Co$_{3}$Pt$_{2}$PdO$_{6}$ (C2/m, monoclinic), (010) slab, thickness t = 12.7 Å by GGA-PBEsol -> total magnetic moment per atom 0.10 Bohr magnetons per atom
NiFe$_{2}$ (Cmme, orthorhombic), (110) slab, thickness t = 5.8 Å by LDA -> total magnetic moment per atom 1.94 Bohr magnetons per atom
MnB, film, in (001) orientation,, ≈8 Å thick, Mn → Fe substitution at the outermost Mn sites by revPBE -> total magnetic moment per atom 0.93 Bohr magnetons per atom
alpha-TiCl$_{3}$, free-standing 2D crystal, 1-layer slab by r2SCAN+D3(BJ) -> total magnetic moment per atom 0.25 Bohr magnetons per atom
Ti3CrN4 (P4/mmm) by r²SCAN -> total magnetic moment per atom 0.33 Bohr magnetons per atom
L12 PtFe$_{3}$ (Pm-3m, cubic) by LDA -> total magnetic moment per atom 1.98 Bohr magnetons per atom; vs measured: saturation moment per atom 2.24 μB (Cu3Au type, 0 K, ordered state)
ZnAgTi$_{2}$ (P4/mmm, tetragonal), (110) slab, thickness t = 8.0 Å by LDA -> total magnetic moment per atom 0.23 Bohr magnetons per atom
CoCd$_{3}$Se$_{4}$ (Amm2, orthorhombic) by GGA-PBE -> total magnetic moment per atom 0.38 Bohr magnetons per atom
CuNiFeCr (P4mm, tetragonal) by GGA-PBE -> total magnetic moment per atom 0.58 Bohr magnetons per atom
PdMnTe$_{2}$ (P-3m1, trigonal), (10-10) slab, thickness t = 10.7 Å by LDA -> total magnetic moment per atom 0.88 Bohr magnetons per atom
VO$_{2}$(B) (C2/m, monoclinic), (100) slab, thickness t = 5.7 Å by GGA-PBE -> total magnetic moment per atom 0.33 Bohr magnetons per atom
CrSb$_{2}$ (Pnnm, orthorhombic), (010) slab, thickness t = 6.8 Å by LDA -> total magnetic moment per atom 1.16 Bohr magnetons per atom
FeCl2 (R-3m) by LDA (VWN) -> total magnetic moment per atom 1.33 Bohr magnetons per atom; vs measured: saturation moment per atom 1.467 μB (single crystal, in a saturating field, 4.2 K, saturation magnetisation above the metamagnetic transition)
alpha-Fe, (111) slab, thickness t = 4.0 Å by GGA-PBEsol -> total magnetic moment per atom 2.61 Bohr magnetons per atom
CoCuAl2 (P4/mmm), (110) surface, 6.1 Å film by GGA-PBE (remark: doubtful) -> total magnetic moment per atom 0.07 Bohr magnetons per atom
CsCl-type FeCo by r²SCAN -> total magnetic moment per atom 2.42 Bohr magnetons per atom; vs measured: saturation moment per atom 2.42 μB (ordered alloy)
FeNi (R-3m, rhombohedral), (10-11) slab, thickness t = 8.5 Å by GGA-PBEsol -> total magnetic moment per atom 1.64 Bohr magnetons per atom
Ni$_{5}$Pd$_{2}$ (C2/m, monoclinic) by GGA-PBEsol -> total magnetic moment per atom 0.57 Bohr magnetons per atom
Nb$_{2}$C, film, in (10-10) orientation,, ≈8 Å thick, Nb → V substitution at the outermost Nb sites by RPBE -> total magnetic moment per atom 0.34 Bohr magnetons per atom
CrZrTi$_{3}$N$_{5}$ (Cm, monoclinic) by GGA-PBEsol -> total magnetic moment per atom 0.16 Bohr magnetons per atom
L12 FeNi$_{3}$, (111) slab, thickness t = 4.0 Å by GGA-PBEsol -> total magnetic moment per atom 1.16 Bohr magnetons per atom
TiBrCl (P4/nmm, tetragonal), (100) slab, thickness t = 11.5 Å by HSE -> total magnetic moment per atom 0.67 Bohr magnetons per atom
CrTiO$_{4}$ (Cmmm, orthorhombic), (100) slab, thickness t = 6.4 Å by GGA-PBEsol -> total magnetic moment per atom 0.33 Bohr magnetons per atom
MnCrTe$_{2}$ (R3m, rhombohedral) by GGA-PBE -> total magnetic moment per atom 2.25 Bohr magnetons per atom